Task: estimate the r²SCAN+U result for tetragonal Li₂FeSiO₄ in P4̄2c.
Answer: maximum on-site magnetic moment 3.45 μ_B, saturation magnetisation μ_0M_s 0.00 T and lowest energy among non-FM spin configurations, referenced to FM -23 meV per magnetic atom

Q: What does DFT-r2SCAN give for PaNiGa in P-62m?
A: The maximum on-site magnetic moment is 0.29 μ_B, the saturation magnetisation μ_0M_s is 0.11 T, the magnitude of the spin polarisation of the Fermi-level density of states is 61 % and the lowest energy among non-FM spin configurations, referenced to FM is 5 meV per magnetic atom.

Task: estimate the DFT-r2SCAN result for KCu2F7 in Immm.
Answer: maximum on-site magnetic moment 1.10 μ_B, saturation magnetisation μ_0M_s 0.00 T and lowest energy among non-FM spin configurations, referenced to FM -312 meV per magnetic atom

Task: estimate the DFT-r2SCAN result for monoclinic KMn₂O₄ in P2₁/m.
Answer: maximum on-site magnetic moment 3.22 μ_B, saturation magnetisation μ_0M_s 0.00 T and lowest energy among non-FM spin configurations, referenced to FM -19 meV per magnetic atom

Q: What does r²SCAN+U give for triclinic Li₂MnCrO₄ in P1̄?
A: The maximum on-site magnetic moment is 3.32 μ_B, the saturation magnetisation μ_0M_s is 0.00 T and the lowest energy among non-FM spin configurations, referenced to FM is -47 meV per magnetic atom.

Q: What does DFT-PBE give for tetragonal GdRuPO in P4/nmm?
A: The maximum on-site magnetic moment is 6.77 μ_B, the saturation magnetisation μ_0M_s is 0.00 T, the magnitude of the spin polarisation of the Fermi-level density of states is 0.0 % and the lowest energy among non-FM spin configurations, referenced to FM is -9 meV per magnetic atom.

Task: estimate the r²SCAN+rVV10 result for BaCrS2 in P4/nmm.
Answer: maximum on-site magnetic moment 3.28 μ_B, saturation magnetisation μ_0M_s 0.00 T, magnitude of the spin polarisation of the Fermi-level density of states 0.0 % and lowest energy among non-FM spin configurations, referenced to FM -4 meV per magnetic atom

Q: What does r²SCAN+rVV10 give for orthorhombic CsMnFeTe₃ in Imm2?
A: The maximum on-site magnetic moment is 4.07 μ_B, the saturation magnetisation μ_0M_s is 0.00 T and the lowest energy among non-FM spin configurations, referenced to FM is -313 meV per magnetic atom.

Q: What does DFT-r2SCAN give for monoclinic Sr₂HfNbO₆ in P2₁/c?
A: The maximum on-site magnetic moment is 0.32 μ_B, the saturation magnetisation μ_0M_s is 0.00 T, the magnitude of the spin polarisation of the Fermi-level density of states is 0.0 % and the lowest energy among non-FM spin configurations, referenced to FM is -8.1 meV per magnetic atom.

Q: What does DFT-r2SCAN give for monoclinic Sr₂Ru₃O₉(OH) in Cm?
A: The maximum on-site magnetic moment is 1.32 μ_B, the saturation magnetisation μ_0M_s is 0.18 T and the lowest energy among non-FM spin configurations, referenced to FM is -110 meV per magnetic atom.

Q: What does r²SCAN+U give for tetragonal LiOsMoO₆ in P4₂nm?
A: The maximum on-site magnetic moment is 1.03 μ_B, the saturation magnetisation μ_0M_s is 0.00 T and the lowest energy among non-FM spin configurations, referenced to FM is -153 meV per magnetic atom.

Q: What does r²SCAN+rVV10 give for Li2VS2 in P-3m1?
A: The maximum on-site magnetic moment is 2.43 μ_B and the saturation magnetisation μ_0M_s is 0.00 T.

Q: What does DFT-r2SCAN give for hexagonal Sc₂NiGa₃ in P6₃/mmc?
A: The maximum on-site magnetic moment is 0.27 μ_B, the saturation magnetisation μ_0M_s is 0.12 T, the magnitude of the spin polarisation of the Fermi-level density of states is 41 % and the lowest energy among non-FM spin configurations, referenced to FM is 8 meV per magnetic atom.

Task: estimate the DFT-r2SCAN result for rhombohedral MnWF₆ in R3̄.
Answer: maximum on-site magnetic moment 4.22 μ_B, saturation magnetisation μ_0M_s 0.31 T and lowest energy among non-FM spin configurations, referenced to FM -38 meV per magnetic atom

Q: What does DFT-r2SCAN give for tetragonal RbVF₄ in P4/mbm (remark: the magnetic order is undecided)?
A: The maximum on-site magnetic moment is 1.51 μ_B, the saturation magnetisation μ_0M_s is 0.25 T and the lowest energy among non-FM spin configurations, referenced to FM is 0.0 meV per magnetic atom.

Q: What does DFT-r2SCAN give for orthorhombic CoPd₂Te₂ in Ibam (remark: the magnetic order is undecided)?
A: The maximum on-site magnetic moment is 0.43 μ_B, the saturation magnetisation μ_0M_s is 0.00 T, the magnitude of the spin polarisation of the Fermi-level density of states is 0.0 % and the lowest energy among non-FM spin configurations, referenced to FM is -3 meV per magnetic atom.

Task: estimate the r²SCAN+rVV10 result for trigonal KCo₂ScSe₄ in P3̄m1.
Answer: maximum on-site magnetic moment 2.31 μ_B, saturation magnetisation μ_0M_s 0.00 T and lowest energy among non-FM spin configurations, referenced to FM -94 meV per magnetic atom

Q: What does DFT-r2SCAN give for monoclinic Na₅FeO₃ in Cm?
A: The maximum on-site magnetic moment is 3.36 μ_B, the saturation magnetisation μ_0M_s is 0.00 T and the lowest energy among non-FM spin configurations, referenced to FM is -35 meV per magnetic atom.

Task: estimate the r²SCAN+U+rVV10 result for monoclinic CrAsO₄ in P2₁/c.
Answer: maximum on-site magnetic moment 2.38 μ_B, saturation magnetisation μ_0M_s 0.00 T and lowest energy among non-FM spin configurations, referenced to FM -14 meV per magnetic atom

Task: estimate the r²SCAN+U result for rhombohedral BaCo₂(AsO₄)₂ in R3̄ (remark: the magnetic order is undecided).
Answer: maximum on-site magnetic moment 2.62 μ_B, saturation magnetisation μ_0M_s 0.41 T and lowest energy among non-FM spin configurations, referenced to FM 0.0 meV per magnetic atom
Experimentally, BaCo2(AsO4)2 (R-3) has an ordered moment of 2.5 μB (single crystal, for Co, 1.8 K, VSM).

Task: estimate the r²SCAN+U result for Ba2ScUO6 in Fm-3m (remark: the magnetic order is undecided).
Answer: maximum on-site magnetic moment 0.89 μ_B, saturation magnetisation μ_0M_s 0.08 T and lowest energy among non-FM spin configurations, referenced to FM 0.0 meV per magnetic atom

Q: What does r²SCAN+U give for BeFeF4 in I-4 (remark: the magnetic order is undecided)?
A: The maximum on-site magnetic moment is 3.38 μ_B, the saturation magnetisation μ_0M_s is 0.46 T and the lowest energy among non-FM spin configurations, referenced to FM is 0.0 meV per magnetic atom.

Task: estimate the r²SCAN+U result for orthorhombic CoO₂ in Cmcm.
Answer: maximum on-site magnetic moment 2.76 μ_B and saturation magnetisation μ_0M_s 0.00 T

Task: estimate the DFT-r2SCAN result for monoclinic NaReO₃ in P2₁/c (remark: the magnetic order is undecided).
Answer: maximum on-site magnetic moment 0.18 μ_B, saturation magnetisation μ_0M_s 0.10 T, magnitude of the spin polarisation of the Fermi-level density of states 49 % and lowest energy among non-FM spin configurations, referenced to FM 0.0 meV per magnetic atom

Task: estimate the DFT-PBE result for tetragonal Ag₂LaO₄ in I4₁/a.
Answer: maximum on-site magnetic moment 0.13 μ_B, saturation magnetisation μ_0M_s 0.08 T, magnitude of the spin polarisation of the Fermi-level density of states 3 % and lowest energy among non-FM spin configurations, referenced to FM 4 meV per magnetic atom

Task: estimate the DFT-r2SCAN result for orthorhombic K₄Fe₂O₃ in Ama2.
Answer: maximum on-site magnetic moment 2.52 μ_B, saturation magnetisation μ_0M_s 0.00 T and lowest energy among non-FM spin configurations, referenced to FM -111 meV per magnetic atom

Q: What does DFT-r2SCAN give for monoclinic Sr₂CuTaO₆ in C2/m?
A: The maximum on-site magnetic moment is 1.03 μ_B, the saturation magnetisation μ_0M_s is 0.00 T and the lowest energy among non-FM spin configurations, referenced to FM is -98 meV per magnetic atom.

Q: What does DFT-PBE give for Na2FeS2 in Ibam?
A: The maximum on-site magnetic moment is 3.12 μ_B, the saturation magnetisation μ_0M_s is 0.00 T and the lowest energy among non-FM spin configurations, referenced to FM is -14 meV per magnetic atom.

Q: What does PBE+U give for tetragonal Mn₇O₈ in I4/mmm?
A: The maximum on-site magnetic moment is 4.15 μ_B, the saturation magnetisation μ_0M_s is 0.00 T, the magnitude of the spin polarisation of the Fermi-level density of states is 0.0 % and the lowest energy among non-FM spin configurations, referenced to FM is -54 meV per magnetic atom.

Task: estimate the DFT-r2SCAN result for orthorhombic Mn₃Co₂NiAs₃ in Amm2.
Answer: maximum on-site magnetic moment 3.71 μ_B, saturation magnetisation μ_0M_s 0.95 T, magnitude of the spin polarisation of the Fermi-level density of states 48 % and lowest energy among non-FM spin configurations, referenced to FM 14.2 meV per magnetic atom

Q: What does r²SCAN+rVV10 give for orthorhombic Mn₂RhS₄ in Imma?
A: The maximum on-site magnetic moment is 3.98 μ_B, the saturation magnetisation μ_0M_s is 0.00 T, the magnitude of the spin polarisation of the Fermi-level density of states is 0.0 % and the lowest energy among non-FM spin configurations, referenced to FM is -53 meV per magnetic atom.

Task: estimate the DFT-r2SCAN result for orthorhombic ZrCoSi in Pnma (remark: the magnetic order is undecided).
Answer: maximum on-site magnetic moment 0.84 μ_B, saturation magnetisation μ_0M_s 0.21 T, magnitude of the spin polarisation of the Fermi-level density of states 15 % and lowest energy among non-FM spin configurations, referenced to FM 1 meV per magnetic atom